Simulation summary

1. orthorhombic AlB$_{2}$PAs$_{2}$ (Imm2), (100) slab, 8.8 Å thin film: hybrid DFT (HSE06) electron affinity χ 4.5 eV
2. hexagonal Ca$_{3}$NiAl$_{3}$Si$_{2}$ (P$\bar{6}$2m), (10$\bar{1}$0) slab, 11.8 Å thin film: PBEsol+DMFT long-time d-shell moment in the paramagnet (maximum over sites) 0.042 μB, largest instantaneous d-electron local moment 0.954 μB, effective mass enhancement 1.036
3. KNa2YCl6 (R3), neutral Y-on-Na antisite (site 2 of 2), 30-atom cell, from the pure elements: AM05 (remark: doubtful: it includes the strain energy of another functional's geometry) ΔE$_{f}$ 2.2 eV
4. BaSeS (Cmcm), neutral Se vacancy, 30-atom cell: HSE06+D3(BJ) calculated largest E$_{g}$ near the Fermi energy 2.122 eV, calculated electronic gap between occupied and empty levels 2.122 eV
5. trigonal ordered Ga$_{0.75}$Al$_{0.25}$P$_{0.25}$Sb$_{0.75}$ (P3m1), (11$\bar{2}$0) slab, 10.5 Å thin film: r2SCAN+SOC (remark: doubtful: it includes the strain energy of another functional's geometry) surface formation energy 0.5 J m⁻²
6. trigonal Pt$_{3}$SeS$_{3}$Te$_{2}$ (P3m1), neutral vacant tellurium site (site 2 of 2), 36-atom supercell, referenced to the pure elements: SG4 (remark: doubtful: it includes the strain energy of another functional's geometry) ΔE$_{f}$ 1.7 eV
7. trigonal RhPd (P3m1): DFT (PBEsol) average volume per atom 14 Å³/atom
8. tetragonal Ti$_{4}$RuAg (P4/mmm), (110) slab, 4.2 Å thin film: HSEsol calculated band gap 0.0 eV
9. tetragonal Y$_{2}$ZnAl (P4/mmm), (110) slab, 10.0 Å thin film: DFT (r2SCAN) calculated band gap 0.0 eV
10. monoclinic Ti$_{2}$TaSi$_{4}$Ge$_{2}$ (C2): PET-OMAD-S (machine-learned potential) Hill shear modulus 103.1 GPa, polycrystalline Young's modulus (Hill) 250.1 GPa, Γ-point frequency of the computational cell's topmost phonon branch 371.3 cm⁻¹, formation energy referenced to the C222 phases of Ti$_{2}$TaGe$_{6}$ and Ti$_{2}$TaSi$_{6}$ 9.766 meV/atom, Poisson's ratio (Voigt–Reuss–Hill average) 0.213, polycrystalline longitudinal sound velocity 6.446 km s⁻¹
11. tetragonal Mg$_{4}$Zr$_{5}$ (I4/mmm), (100) slab, 18.8 Å thin film: vdW-DF3-opt1 E$_{vac}$ − E$_{F}$ 3.5 eV
12. cubic SrTiO$_{3}$ (Pm$\bar{3}$m), bismuth substituting for strontium, on 1 of 8 sublattice sites: rSCAN (remark: doubtful: it includes the strain energy of another functional's geometry) substitution energy E$_{sub}$ 6.3 eV
13. rhombohedral DyAl$_{3}$B$_{4}$O$_{12}$ (R32), neutral vacant oxygen site (site 1 of 3), 40-atom supercell, referenced to the pure elements: DFT (r2SCAN) ΔE$_{f}$ 7.1 eV
14. beta-Ta$_{2}$N: r2SCAN+rVV10 DOS near E$_{F}$ (about ±0.4 eV) 0.349 states/eV per atom
15. hexagonal CePdP (P6$_{3}$/mmc): DFT (r2SCAN) total magnetic moment per atom 0.3 μB/atom
16. GaAlP2 (R-3m), (11-20) surface, 9.6 Å film: DFT (r2SCAN) surface formation energy 1.0 J m⁻²
17. orthorhombic Pd$_{5}$Sn (Cmmm), neutral vacant palladium site (site 3 of 3), calculated in a cell of 36 atoms: DFT (r2SCAN) average nearest-neighbor outward relaxation at the defect site -0.041 Å, maximum atomic displacement in the host lattice 0.177 Å
18. trigonal Ga$_{6}$PSb$_{5}$ (P3m1), neutral vacant antimony site (site 1 of 5), calculated in a cell of 36 atoms: DFT (r2SCAN) average nearest-neighbor outward relaxation at the defect site -0.271 Å, maximum atomic displacement in the host lattice 0.480 Å
19. orthorhombic ScHfZr$_{2}$ (Pnma), tantalum substituting for zirconium (site 2 of 2), on 1 of 16 sublattice sites: MS-PBEl DOS near E$_{F}$ (about ±0.4 eV) 0.956 states/eV per atom
20. rhombohedral BaPb$_{3}$ (R$\bar{3}$m), (0001) slab, 22.6 Å thin film: r2SCAN+rVV10 calculated band gap 0.0 eV; vs experiment: bulk BaPb3 (R-3m): band gap 0 eV (a metal, no gap)
21. orthorhombic MnFe$_{2}$Ni$_{4}$Ga (Amm2): rev-vdW-DF2 total magnetic moment per atom 1.2 μB/atom
22. cubic Sr$_{2}$AgBi (Fm$\bar{3}$m): PBEsol+D3(BJ) Hill shear modulus 26.97 GPa, polycrystalline Young's modulus (Hill) 66.53 GPa, elastic modulus C$_{11}$ 72.49 GPa, elastic modulus C$_{12}$ 26.13 GPa, elastic modulus C$_{44}$ 29.84 GPa, Poisson's ratio (Voigt–Reuss–Hill average) 0.233
23. hexagonal Al$_{5}$Si (P$\bar{6}$2m), (10$\bar{1}$0) slab, 8.4 Å thin film: DFT (r2SCAN) DOS near E$_{F}$ (about ±0.2 eV) 0.417 states/eV per atom
24. BaCa2MgSi2O8 (P-3), Fe substituting for Si, 1 in 6: hybrid DFT (HSE06) calculated electronic gap between occupied and empty levels 1.512 eV, total magnetization of the cell 4 μB, maximum site-projected spin moment 3.339 μB